dicalcium nitride (Ca2N) (No. 166) by optB86b-vdW → isotropic shear modulus 16.5 GPa, isotropic Young's modulus 43.2 GPa, isotropic Poisson's ratio 0.306, elastic constant C11 105 GPa, elastic constant C12 29.1 GPa, elastic constant C13 6.9 GPa
antigorite (Mg48Si34O85(OH)62) by r²SCAN0 → calculated least direct gap 7.52 eV
UO (Fm-3m) by optB86b-vdW → net magnetic moment 0.9 μB/atom
trinickel tetrasulfide (Ni3S4) (No. 227) by HSE06+D3 (remark: D3 may have made this false) → spin moment of Ni 1.38 μB
NaH (Fm-3m) by PBE0 → calculated least direct gap 6.53 eV
Gd1 In3 (No. 221) by B3LYP → formation energy -0.4 eV/atom
huntite-type YAB by r²SCANh → calculated band gap 7.1 eV; vs measured: optical gap = 7.5 eV (ultraviolet transmission cutoff)
titanium trisulfide (TiS3) (No. 11) by rVV10 → formation energy -1.0 eV/atom
MnPS3 (C2/m) by OFR2 → lattice constant a 5.992 Å, lattice constant b 10.402 Å, lattice constant c 6.920 Å, cell angle β 106.74 degrees; vs measured: a = 6.077, b = 10.55, c = 6.805 Å (monoclinic layered, powder XRD, on the paper's own axes)
marcasite-type ruthenium diantimonide by OFR2 → lattice constant a 5.953 Å, lattice constant b 6.676 Å, lattice constant c 3.193 Å; vs measured: a = 5.951, b = 6.674, c = 3.179 Å (X-ray diffraction, on the paper's own axes)
pyrite-type rhodium diselenide (No. 205) by PBEsol → calculated band gap 0.0 eV; vs measured: RhSe2 (IrSe2 structure, Pnma): optical gap = 0.6 eV (polycrystal, n-type)
hexagonal rhenium diboride by PBE+D3 → elastic constant C33 1063 GPa, elastic constant C44 277 GPa, elastic constant C66 250 GPa; vs measured: C33 = 1023 GPa (hexagonal ReB2 type, 295 K, resonant ultrasound spectroscopy), C44 = 269 GPa (hexagonal ReB2 type, 295 K, resonant ultrasound spectroscopy), C66 = 241 GPa (hexagonal ReB2 type, 295 K, resonant ultrasound spectroscopy)